{"formula": "NbW2MoS8", "sg": "Cm", "case": "phosphorus replacing sulfur (site 6 of 8), with 6.25% phosphorus", "xc": "r2SCAN+D3(BJ)", "unit cell dimension a [Å]": 24.80, "unit-cell edge length b [Å]": 3.222, "cell length c [Å]": 5.590, "average distance from the impurity site to the 3 nearest atoms [Å]": 2.410, "ΔV/V (per-atom volumes) [%]": -0.397}
{"formula": "PtCoO2", "sg": "R-3m", "case": "(11-20) surface plane, 7.0 Å slab", "xc": "LDA", "magnetization M [μB/atom]": 0.17}
{"formula": "Sr2HfRuO6", "sg": "I4/m", "case": "neutral missing oxygen atom (6-fold site), calculated in a cell of 30 atoms", "xc": "PBEsol", "remark": "doubtful", "density of states N(E) averaged over approximately EF ± 0.4 eV [states/eV per atom]": 0.356, "total magnetization of the cell [μ_B]": 5.999, "highest spin magnetic moment among all atomic sites [μ_B]": 1.674}
{"formula": "BiSeI (bismuth selenoiodide)", "sg": "Pnma", "xc": "LDA", "V/N [Å^3/atom]": 30.4, "lab value": "volume = 32.34 Å³/atom (293 K, diffraction)"}